Calculated properties

Q: What does rSCAN give for Ge on the Si site (Ge_{Si}) in FeB-type TiSi (12.5% Ge substitution)?
A: The near-Fermi-level density of states (DOS, window half-width ≈ 0.4 eV) is 0.367 states/eV per atom.

Q: What does PBE give for the (0001) C40 TaSi2 surface (space group No. 180) (t_film = 8.8 Å)?
A: The E_vac − E_F is 4.2 eV.
In experiments on TaSi2 (P6222), the work function is 4.71 eV (298 K).

Q: What does PBEsol give for the (100) surface of TiIrSi2 (space group Pmn21) (7.8 Å film)?
A: The computed energy band gap is 0.0 eV.

Task: estimate the EAM (force field) result for the (111) fluorite-type Al2Cu surface (t_film = 6.6 Å).
Answer: surface energy per unit area 1.1 J/m^2

Task: estimate the LDA result for the (11-20) surface of TaNbCN (space group P3m1) (9.0 Å film) (remark: doubtful: it includes the strain energy of another functional's geometry).
Answer: surface energy per unit area 3.6 J/m^2

Task: estimate the PBE result for tetragonal ordered Hf0.5Zr0.5O2 (space group No. 115).
Answer: computed widest gap in the density of states around E_F 4.290 eV and computed energy of the lowest unoccupied state relative to the highest occupied state 4.290 eV

Task: estimate the revPBE+D3(BJ) result for the (110) cubic InN surface (t_film = 10.6 Å).
Answer: computed energy band gap 0.4 eV
When bulk InN (zincblende, F-43m) is measured, the band gap is 0.61 eV (direct).

Q: What does MS2 give for the (010) surface of HfTiGe2 (space group Amm2) (5.7 Å film)?
A: The computed energy band gap is 0.0 eV.

Q: What does PBEsol give for orthorhombic MnCoP (manganese cobalt phosphide) (space group No. 62)?
A: The lattice parameter along the a axis is 5.772 Å, the length of lattice vector b is 3.413 Å, the unit-cell edge length c is 6.596 Å, the D_calc is 7.403 g/cm³, the mean nearest-neighbor separation is 2.230 Å and the shortest interatomic contact is 2.158 Å.
Measurements on MnCoP (Pnma) find a = 5.937, b = 3.5, c = 6.716 Å (diffraction, on the paper's own axes).

Q: What does r2SCAN give for the (010) orthorhombic GeSi5 surface (space group No. 44) (5.8 Å layer with hydrogen surface passivation)?
A: The computed energy band gap is 1.7 eV.

Q: What does PBE give for the (001) cubic PtSiS surface (space group No. 198) (t_film = 5.8 Å)?
A: The mean nearest-neighbor separation is 2.252 Å, the height difference between the highest and lowest nuclei in the film is 4.099 Å and the shortest interatomic contact is 2.193 Å.

Q: What does r2SCAN give for a two-dimensional crystal of ordered HfSTe0.75Se0.25?
A: The ionization potential (IP) is 5.1 eV.

Task: estimate the r2SCAN result for a neutral Se vacancy (6-fold site) in Bi2Se (space group P-3m1) (36-atom cell) (remark: doubtful).
Answer: near-Fermi-level density of states (DOS, window half-width ≈ 0.4 eV) 0.382 states/eV per atom

Q: What does PBEsol give for vanadium on the Ti site (site 2 of 3) in trigonal TiSiC2 (space group No. 156) (1/9 substitution)?
A: The computed widest gap in the density of states around E_F is 0.604 eV and the computed energy of the lowest unoccupied state relative to the highest occupied state is 0.000 eV.

Q: What does PBEsol give for monoclinic Li2TiO3 (lithium titanium oxide) (space group No. 15)?
A: The E_f is -2.7 eV/atom.
When Li2TiO3 (A) is measured, the formation enthalpy is -1670.7 kJ/mol (298 K).

Task: estimate the HSEsol result for tetragonal ordered AlAs0.5P0.5 (space group No. 115) (remark: doubtful: it includes the strain energy of another functional's geometry).
Answer: energy of mixing ΔE_mix (reference states: AlP and AlAs, both in space group F-43m) 6.689 meV/atom

Q: What does LDA give for the (001) monoclinic TiGeSi surface (space group No. 15) (t_film = 8.6 Å)?
A: The E_vac − E_F is 4.1 eV.

Q: What does PBE give for As substituting for Se (site 1 of 2) in Zn3SSe2 (space group P3m1) (1 in 8)?
A: The ΔE_sub is 1.9 eV.

Task: estimate the PBEsol result for monoclinic MnCo3B4 (manganese cobalt boride) (space group No. 6).
Answer: mean interatomic distance between cobalt and its 7 nearest neighbouring atoms 2.101 Å and mean interatomic distance between manganese and its 7 nearest neighbouring atoms 2.123 Å

Task: estimate the r2SCAN result for the (11-20) surface of Si2GeSn (space group R3m) (8.1 Å film, hydrogen-capped).
Answer: computed minimum direct band gap 1.329 eV

Task: estimate the PBEsol result for the (110) surface of delta-TiH2 (space group Fm-3m) (10.9 Å film) (remark: doubtful: it includes the strain energy of another functional's geometry).
Answer: surface energy per unit area 1.9 J/m^2

Task: estimate the PET-OMat-S (machine-learned potential) result for a neutral native Se interstitial (Se_{i}) in hexagonal ZrSSe (space group No. 186) (relative to the pure elements, supercell of 24 atoms) (remark: doubtful: it includes the strain energy of another functional's geometry).
Answer: defect formation enthalpy ΔH_f 1.0 eV

Q: What does PBEsol give for a neutral Li vacancy (V_{Li}) (next to 6 Cl) in rhombohedral ordered LiCl0.75Br0.25 (space group No. 166) (relative to the pure elements, supercell of 32 atoms) (remark: doubtful: it includes the strain energy of another functional's geometry)?
A: The defect formation enthalpy ΔH_f is 4.2 eV.

Q: What does PBEsol give for the (100) tetragonal YNi2B2C surface (space group No. 139) (t_film = 7.0 Å)?
A: The near-Fermi-level density of states (DOS, window half-width ≈ 0.2 eV) is 0.487 states/eV per atom.